{"formula": "VGeSi", "sg": "P4mm", "xc": "MACE-MPA-0 (machine-learned potential)", "G_VRH [GPa]": 96.99, "Young's modulus (Voigt–Reuss–Hill average) [GPa]": 238.0, "elastic stiffness coefficient c11 [GPa]": 227.3, "elastic stiffness coefficient c12 [GPa]": 107.4, "elastic stiffness coefficient c13 [GPa]": 84.89, "elastic stiffness coefficient c33 [GPa]": 304.8}
{"formula": "zinc-blende cadmium(II) telluride", "experimental value": "band gap = 1.45 eV (bulk)", "xc": "HSE06 hybrid DFT", "calculated E_gap [eV]": 1.41}
{"formula": "K2BiSbO6", "sg": "R3", "case": "(10-10) biaxial strain, ε_∥ = -4.5%, ε_⊥ = 0", "xc": "DFT (PBE)", "strain energy per atom [meV per atom]": 32.38, "direction-averaged in-plane stress σ_ip (positive for tension) [GPa]": -7.205}
{"formula": "ScAlN2", "sg": "P4/mmm", "case": "-1.6% biaxial strain in the (110) plane", "xc": "GW (G0W0@PBEsol)", "calculated minimum direct band gap [eV]": 1.714}
{"formula": "MnP-type iron(III) phosphide", "experimental value": "volume = 11.80 Å³/atom (diffraction)", "xc": "DFT (PBEsol)", "cell volume per atom [A^3/atom]": 11.0}
{"formula": "AlSb", "sg": "Pm-3m", "experimental value": "AlSb (F-43m): density = 4.26 g/cm³ (300 K)", "xc": "DFT (PBEsol)", "theoretical density [g/cm³]": 5.696, "average nearest-neighbor distance [angstrom]": 3.043, "lattice parameter a [angstrom]": 3.513, "⟨d⟩ from the Al site to its 8 NNs [angstrom]": 3.043}
{"formula": "WO3 (tungstic oxide)", "sg": "P-42_1m", "experimental value": "WO3 (P21/c): electron mass = 0.9 m_e (298 K, approximate value)", "xc": "r2SCAN meta-GGA", "remark": "doubtful", "average electron effective mass [mₑ]": 0.37}
{"formula": "Ta2ZrN3", "sg": "P-62m", "xc": "DFT (PBE)", "bulk modulus B [GPa]": 279}